We ran HSE06 on Bi<sub>12</sub>SnO<sub>20</sub> [I23, no. 197] and found that its theoretical band gap E<sub>g</sub> is 3.5 eV. Experimentally, it has a band gap of 2.86 eV (powder, 295 K, diffuse reflectance).